HSE06 predicts that tetragonal ScCuOS [P4/nmm] has a calculated E_gap of 2.64 eV.

LDA predicts that the (001) surface of Ga-III [I4/mmm] (11.2 Å film) has a calculated E_gap of 0.00 eV. Measurements on bulk Ga (Cmce) find a band gap of 0 eV (a metal, no gap).

HSE12s+SOC gives hexagonal NbCu₂(112̄0) surface [P6/mmm] (film thickness 10.6 Å) a calculated E_gap of 0.00 eV.

TPSS predicts that trigonal Pt₂AgSe₃ [P3̄m1] (remark: doubtful: the gap is so narrow that the bands may be crossed or inverted) has a calculated E_gap of 0.11 eV.

HSE06 predicts that Hf2ZrTiO2 [C2/m] has a calculated E_gap of 0.00 eV.

revM11 gives cubic LiNbCoAl [F4̄3m] (remark: doubtful: the step to a band edge, which was taken from another method's bands, may not hold here) a calculated E_gap of 5.49 eV.

HSE06 predicts that IrN2 [P21/c] has a calculated E_gap of 1.08 eV.

LDA gives monoclinic silicon(IV) oxide (SiO₂) [C2/m] a calculated E_gap of 5.93 eV. As measured, SiO2 (phase not stated) has a band gap of 9.0 eV (300 K).

M06 gives monoclinic Pb₄CdS₂Se₃ [Cm] a calculated E_gap of 1.42 eV.

r2SCAN gives trigonal TiV₅S₆ [P3̄1m] a calculated E_gap of 0.00 eV.

r²SCAN+D3(BJ) gives monoclinic Sn₂GeSSe₅ [Cm] a calculated E_gap of 0.75 eV.

HSE03 gives monoclinic CaBi₂O₄ [C2/m] a calculated E_gap of 2.78 eV.

HSE06 predicts that monoclinic Sc₅GaN₆(010) surface [C2/m] (film thickness 4.7 Å) has a calculated E_gap of 0.45 eV.

HSE06 predicts that hexagonal Hf₂PdP₂(112̄0) surface [P6₃/mmc] (film thickness 7.8 Å) has a calculated E_gap of 0.00 eV.

r²SCANh gives orthorhombic Zn₃NiO₄ [Cmmm] (remark: not the ground state) a calculated E_gap of 2.43 eV.

HSE06 gives Li2HgSiSe4 [Pmn21] a calculated E_gap of 2.46 eV.

Hartree-Fock predicts that Ba2HfZrF12 [C222] has a calculated E_gap of 19.21 eV.

HSE06 gives cubic ZrNH(110) surface [F4̄3m] (film thickness 7.0 Å) a calculated E_gap of 2.55 eV.

HSE06 gives trigonal Mg₇In₂(112̄0) surface [P3̄1m] (film thickness 5.5 Å) a calculated E_gap of 0.00 eV.

HISS gives monoclinic La₂GaN₃(001) surface [C2/c] (film thickness 5.9 Å) a calculated E_gap of 2.67 eV.

PBEsol gives Sb2WO6 [C2/m] a calculated E_gap of 1.37 eV. In the lab, Sb2WO6 (P-1) shows a band gap of 2.38 eV (nanostructure, UV-vis absorption edge of a suspension).

PBEsol gives hexagonal CaPtGa(112̄0) surface [P6̄m2] (film thickness 8.6 Å) a calculated E_gap of 0.00 eV.

HSE06 predicts that orthorhombic Ti₂N₂O(010) surface [Cmc2₁] (film thickness 6.0 Å) has a calculated E_gap of 3.36 eV.

HSE06 predicts that monoclinic Cu₂HfS₃ [P2₁/m] has a calculated E_gap of 1.51 eV.